Computed values

Calculations on NiRu (No. 65) with DFT (LDA) yield a volume of 12.0 Å³/atom. Calculations on ordered GaP0.5As0.5 (No. 8) with DFT-PBEsol yield a volume of 21.3 Å³/atom. Calculations on 15R-silicon carbide with RPBE yield a volume of 10.6 Å³/atom. In the lab, SiC (P3m1) shows a volume of 10.35 Å³/atom (diffraction). With LDA+SOC, we obtain for B2NSb (P-6m2) a volume of 14.5 Å³/atom. Calculations on NbScMg2O6 (No. 123) with DFT-PBEsol yield a volume of 12.4 Å³/atom. With DFT-PBE, we obtain for sodium lanthanum titanate (No. 123) a volume of 11.9 Å³/atom. With DFT-r2SCAN, we obtain for NbLi3S4 (No. 215) a volume of 27.9 Å³/atom. Calculations on NbTiPb2O6 (No. 123) (at a pressure of 5 GPa) with DFT-PBEsol yield a volume of 12.3 Å³/atom. With DFT-PBE, we obtain for GaBAs2 (No. 160) (at a pressure of 12 GPa) a volume of 16.8 Å³/atom. With rev-vdW-DF2, we obtain for PbCdS2 (Cm) a volume of 23.9 Å³/atom. Calculations on epsilon-cobalt monosilicide (-3% isotropic strain within the (001) plane) with DFT-PBEsol yield a volume of 10.2 Å³/atom. With DFT-PBE, we obtain for tetragonal lead titanate (No. 99) (+0.5% isotropic strain within the (001) plane) (remark: doubtful: it relaxed to a cell whose proportions differ from the given one's by over 8%) a volume of 14.0 Å³/atom. As measured, unstrained PbTiO3 (P4mm) has a volume of 12.63 Å³/atom (diffraction).